Computed values

Calculations on Ru2TiSi (Fm-3m) with HSEsol yield a computed VBM–CBM gap of 0.63 eV. In experiments on it, the band gap is 0.24 eV (polycrystal).
Calculations on red lead (Pb₃O₄) with HSE06 hybrid DFT yield a computed VBM–CBM gap of 2.17 eV. Experiment gives it a band gap of 2.25 eV (red lead).
With HISS, we obtain for marcasite-type RuSb₂ (structure from r2SCAN relaxation) a computed VBM–CBM gap of 0.76 eV. When RuSb2 (Pnnm) is measured, the band gap is 0.29 eV (marcasite, single crystal, electrical resistivity).
With r2SCAN with its own U and V, we obtain for marcasite-type OsP₂ (structure from r2SCAN relaxation) a computed VBM–CBM gap of 1.04 eV. In the lab, it shows an optical gap of 1.2 eV (at 300 K, by optical reflectance, on a polycrystal).
With optB88-vdW, we obtain for chalcopyrite LiInTe₂ a computed VBM–CBM gap of 1.31 eV. When LiInTe2 (I-42d) is measured, the band gap is 1.46 eV (chalcopyrite).
Calculations on alpha-Cs₃Sb₂Cl₉ (P321) (at the r2SCAN+rVV10 geometry) with G₀W₀@HSE06 yield a computed VBM–CBM gap of 4.09 eV. Experiment gives Cs3Sb2Cl9 (P321) an optical gap of 2.86 eV (single crystal, 295 K, UV-vis absorption edge).
With QSGW, we obtain for Cs₃Bi₂I₆Cl₃ (P3̄m1) (at the r2SCAN+rVV10 geometry) a computed VBM–CBM gap of 3.96 eV. As measured, it has a band gap of 2.07 eV.
With SCAN, we obtain for ZnBr₂ (I4₁/acd) a computed VBM–CBM gap of 3.87 eV.